ScCoTiSi2 (C2/m), +2% biaxial strain in the (100) plane; r²SCAN; electronic DOS in a window of about ±0.2 eV centered on the Fermi energy 0.584 states/eV per atom; strain energy 10.11 meV/atom; mean in-plane normal stress in the tension-positive convention 5.498 GPa
monoclinic Sn₂In₃Pd₄ (C2/m, #12); HSE; formation enthalpy -0.5 eV atom⁻¹
Rb2Ag2HfTe4 (C2/m), +2% biaxial strain in the (001) plane, other dimensions held; r²SCAN; theoretical energy gap 0.2 eV
RuAg7 (I4/mmm); r²SCAN; formation enthalpy 0.2 eV atom⁻¹
cubic SnTe, ε_[111] = +1.5%, uniaxial; TM; strain energy 0.556 meV/atom; uniaxial stress (tension positive) 0.357 GPa
monoclinic Mo₂Sr₂CP₂ (C2/m, #12), under biaxial strain of +2% in the (100) plane; MACE-MPA-0 (machine-learned potential); strain energy 5.469 meV/atom; mean in-plane normal stress in the tension-positive convention 2.051 GPa
monoclinic BiCs₄AsO₅ (Cm, #8); HSE; theoretical energy gap 3.7 eV
tetragonal TiZnN₂ (I4̄2d, #122); GGA-PBEsol; electron band mass 0.70 mₑ
triclinic C₃H₃N₇S₃ (P1̄, #2), at a pressure of 3 GPa; HSE06+D3; maximum distance from H to its first-shell neighbors 1.091 Å; volume change -16.25 %
orthorhombic Hg₂ZnS₂Se (Cmc2₁, #36), at the lattice parameters of CdHg₂S₂Se; WC; theoretical energy gap 0.0 eV
cubic Mn₃Si (Fm3̄m, #225); GGA-PBEsol (remark: doubtful); electronic DOS in a window of about ±0.2 eV centered on the Fermi energy 0.985 states/eV per atom; average Fermi velocity 1.806 10⁵ m/s; spin polarisation near the Fermi level 73.37 %; maximum local spin moment 2.239 Bohr magnetons; magneto-crystalline anisotropy energy per atom (positive values indicate an easy axis) 0.000 meV/atom; magneto-crystalline anisotropy energy (MAE) per volume (positive values favour an easy axis) 0.000 MJ/m³; vs experimental value: ordered moment = 1.72 μB (DO3, for Mn, B site)
cubic Bi₄Cu₃La₃ (I4̄3d, #220), ε_[110] = +2%, uniaxial; HSE; theoretical minimum direct energy gap 0.553 eV
monoclinic Zn₃Pb₂Mg₂S₇ (Cm, #8); MACE-MPA-0 (machine-learned potential); average volume per atom 25 Å³/atom
rhombohedral MgGeN₂ (R3̄m, #166); r²SCAN; electron band mass 0.41 mₑ
cubic SnTi₃C (Pm3̄m, #221); HSE (remark: doubtful: it includes the strain energy of another functional's geometry); formation enthalpy -0.6 eV atom⁻¹
monoclinic CrRbS₂ (C2/c, #15), at the lattice parameters of RbCrSe₂; r2SCANh; maximum local spin moment 2.780 Bohr magnetons
tetragonal Ni₃BaSi (P4/nmm, #129), at the lattice parameters of BaAu₃Si; GGA-PBEsol; theoretical energy gap 0.0 eV
monoclinic C₄H₄P₈ (P2₁/c, #14); rVV10; average distance from the P site to the atoms in its nearest-neighbour shell 2.127 Å
tetragonal Sn₂AuPdNi₂ (P4/nmm, #129); PET-OMat-S (machine-learned potential); average volume per atom 17 Å³/atom
La3FeIn (Pm-3m); GGA-PBEsol; a-axis length 5.181 Å; crystallographic density Dx 7.015 g/cc; average distance from each atom to its closest neighbor 2.805 Å
monoclinic C₆N₄ (P2₁/c, #14); rev-vdW-DF2; average volume per atom 15 Å³/atom
orthorhombic Al₂PtCo₂Ti (Amm2, #38), at the lattice parameters of TiCo₂NiAl₂; MS-B86bl; electronic DOS in a window of about ±0.2 eV centered on the Fermi energy 0.320 states/eV per atom; spin polarisation near the Fermi level 74.78 %; maximum local spin moment 1.046 Bohr magnetons
cubic Cd₂Ti₆C (Fm3̄m, #225); GGA-PBEsol; formation enthalpy -0.2 eV atom⁻¹
tetragonal Ga₂Mg₄N (I4₁/amd, #141); PET-MAD-S 1.6 (machine-learned potential); formation enthalpy -0.4 eV atom⁻¹
trigonal Au₂ScYSi₂ (P3m1, #156); PET-MAD-S 1.6 (machine-learned potential); average volume per atom 19 Å³/atom
orthorhombic Mn₂U (Imma, #74); HSEsol; electronic DOS in a window of about ±0.2 eV centered on the Fermi energy 0.945 states/eV per atom
tetragonal Pd₄RuFe₃Sc₈ (I4/mmm, #139), ε_[001] = +1%, uniaxial; MS0; electronic DOS in a window of about ±0.4 eV centered on the Fermi energy 0.319 states/eV per atom
rhombohedral Pt₂Ge₃Se₅ (R3̄m, #166); PET-MAD-S 1.6 (machine-learned potential); arithmetic mean of the Voigt and Reuss shear moduli 29.40 GPa; VRH Young's modulus 78.58 GPa; elastic stiffness c11 121.5 GPa; elastic stiffness c12 64.72 GPa; elastic stiffness c13 65.69 GPa; elastic stiffness c33 92.58 GPa
tetragonal IrRbCsCl₄Br₂ (I4̄m2, #119); DFT-LDA; electronic DOS in a window of about ±0.2 eV centered on the Fermi energy 0.874 states/eV per atom; spin polarisation near the Fermi level -44.29 %; maximum local spin moment 0.523 Bohr magnetons
Pb3GeO5 (P-43m); MACE-MPA-0 (machine-learned potential); average volume per atom 18 Å³/atom; vs experimental value: Pb3GeO5 (P21): volume = 16.69 Å³/atom (diffraction)
tetragonal In₅RuU (P4/mmm, #123); MACE-MPA-0 (machine-learned potential) (remark: not the ground state); arithmetic mean of the Voigt and Reuss shear moduli 46.20 GPa; VRH Young's modulus 117.2 GPa; elastic stiffness c11 143.2 GPa; elastic stiffness c12 35.53 GPa; elastic stiffness c13 68.59 GPa; elastic stiffness c33 131.1 GPa
cubic PbCo₂Mn (Fm3̄m, #225), ε_[001] = -1.5%, uniaxial; SevenNet-0 (machine-learned potential); average volume per atom 14 Å³/atom